First-principles data

PET-OMat-S (machine-learned potential) gives Mn2InB2 [Cmmm] a bulk modulus B_0 of 154 GPa.
PET-MAD-S 1.6 (machine-learned potential) gives Al3Ga4As7 [R3m] a bulk modulus B_0 of 66 GPa.
PET-OMat-S (machine-learned potential) gives rock-salt VN [Fm-3m] a bulk modulus B_0 of 283 GPa. As measured, VN (Fm-3m) has a bulk modulus of 268 GPa (single crystal, film, Voigt-Reuss-Hill average of measured single-crystal elastic constants).
MACE-MPA-0 (machine-learned potential) predicts that LiTaO3 [Cmcm] has a bulk modulus B_0 of 63 GPa. Experimentally, LiTaO3 (trigonal, R3c) has a bulk modulus of 126.36 GPa (298 K, Hill average of measured adiabatic single-crystal elastic constants).
DFT-PBE predicts that Ge3C [R3m] has a bulk modulus B_0 of 82 GPa.
WC gives ordered Mg0.5Zn0.5O [Pmc2_1] (at the lattice parameters of CdZnO2) a bulk modulus B_0 of 72 GPa.
DFT-PBE predicts that Ga3BAs4 [P-43m] has a bulk modulus B_0 of 74 GPa.
PET-OMAD-S (machine-learned potential) predicts that TaVCN [P31m] has a bulk modulus B_0 of 291 GPa.
PET-OMat-S (machine-learned potential) gives RuCoPtSi6 [I4mm] a bulk modulus B_0 of 156 GPa.
PET-OMAD-S (machine-learned potential) gives Cd2ZnTe3 [P3m1] a bulk modulus B_0 of 43 GPa.
PET-OMAD-S (machine-learned potential) gives HfTiWN3 [P3m1] a bulk modulus B_0 of 289 GPa.
DFT-PBE predicts that Ca3P4 [Fdd2] has a bulk modulus B_0 of 49 GPa.
SevenNet-l3i5 (machine-learned potential) predicts that Sc2GaN3 [I4/mmm] has a bulk modulus B_0 of 199 GPa.
PET-OMat-S (machine-learned potential) predicts that V [Im-3m] has a bulk modulus B_0 of 166 GPa. Measurements on it find a bulk modulus of 161.9 GPa (298 K).
DFT-r2SCAN gives PbTiO3 [Pm-3m] (on the lattice of PbZrO3) a bulk modulus B_0 of 84 GPa. Experiment gives unstrained PbTiO3 (tetragonal perovskite, P4mm) a bulk modulus of 85.7 GPa (X-ray diffraction).
vdW-DF-cx gives Be5Zn [P6/mmm] (remark: doubtful: the result may have an error that comes from the set-up or the analysis) a bulk modulus B_0 of 180 GPa.
DFT-r2SCAN gives AgGaO2 [R-3m] (at the lattice parameters of AgInO2) a bulk modulus B_0 of 55 GPa. In experiments on AgGaO2 (delafossite, R-3m), the bulk modulus is 172 GPa (powder, high-pressure X-ray diffraction).
PET-OMat-S (machine-learned potential) gives ordered Ge0.25Si0.75C [P3m1] (at the lattice parameters of PbSi3C4) a bulk modulus B_0 of 113 GPa.
MACE-MPA-0 (machine-learned potential) gives Rb5AuSb2 [R-3m] a bulk modulus B_0 of 16 GPa.
PET-MAD-S 1.6+D3(BJ) (machine-learned potential) predicts that alpha-MgCl2 [R-3m] has a bulk modulus B_0 of 23 GPa.
PET-MAD-S 1.6 (machine-learned potential) predicts that HfTiCN [P3m1] has a bulk modulus B_0 of 235 GPa.
PET-MAD-S 1.6+D3(BJ) (machine-learned potential) predicts that SrTiO3 [Pm-3m] (at the lattice parameters of SrHfO3) has a bulk modulus B_0 of 89 GPa. In the lab, unstrained SrTiO3 (Pm-3m) shows a bulk modulus of 179 GPa.
DFT-r2SCAN gives NbRu [P4/mmm] a bulk modulus B_0 of 251 GPa.
DFT-r2SCAN predicts that beta-Li3Sb has a bulk modulus B_0 of 34 GPa.